Calculated properties

Stillinger-Weber (force field) predicts that wurtzite GaN (space group P63mc) (-1.5% biaxial strain in the (0001) plane) has a cell volume per atom of 11 Å^3/atom. Experiment gives unstrained GaN (P63mc) a volume of 11.52 Å³/atom (diffraction). GW (G₀W₀@PBE) gives rock-salt SrTe (space group Fm-3m) (+2.4% uniaxial strain along [001]) a computed lowest direct bandgap of 3.711 eV. In experiments on unstrained SrTe (Fm-3m), the smallest direct gap is 3.6 eV (optical spectroscopy). DFT (r2SCAN) predicts that SnGe2SiO8 (space group C2/m) (-1% biaxial strain in the (001) plane) has a cell volume per atom of 9 Å^3/atom. DFT-PBE predicts that Sn2GeSi (space group Pm) has an a of 7.507 Å, a b-axis length of 4.335 Å, a c-axis length of 10.63 Å, a density of 4.869 g/cm3, an average nearest-neighbor distance of 2.550 Å and an interaxial angle β in the conventional cell of 90.21 deg. DFT-PBEsol gives Zr2LaKO6 (space group Pmm2) a formation enthalpy of -3.3 eV atom⁻¹. DFT-PBE gives Bi8AuSb (space group C222) a DOS within ~0.2 eV of E_F of 0.576 states/eV per atom. WC predicts that L11 CuNi (+1% biaxial strain in the (0001) plane) (remark: doubtful) has a magnetic moment of 0.0 μB/atom. PBE+D3(BJ) gives 1T-HfSe2 (space group P-3m1) (+0.5% biaxial strain in the (0001) plane) (remark: doubtful: the gap is so narrow that the bands may be inverted) an effective mass of electrons of 0.42 m_e. PBE+D3(BJ) predicts that AlCuO2 (space group P4mm) (on the lattice of CuGaO2) has a DOS within ~0.2 eV of E_F of 0.333 states/eV per atom and a mean Fermi velocity ⟨v_F⟩ of 4.920 10⁵ m/s. PBEsol+D3 predicts that berndtite (SnS2) (space group P-3m1) has a cell volume per atom of 22 Å^3/atom. DFT-PBE gives HfSiO4 (space group P2) an effective mass of electrons of 0.59 m_e. DFT-PBE predicts that KAs4O6I (space group P6/mmm) (+1.5% biaxial strain in the (0001) plane) has an a of 5.447 Å, a c-axis length of 9.508 Å, a density of 3.818 g/cm3, an average nearest-neighbor distance of 2.126 Å, a smallest first-neighbour distance of arsenic of 1.853 Å and a maximum first-shell bond length around arsenic of 1.853 Å. Experimentally, unstrained KAs4O6I (P6/mmm) has a = 5.281, c = 9.169 Å (diffraction).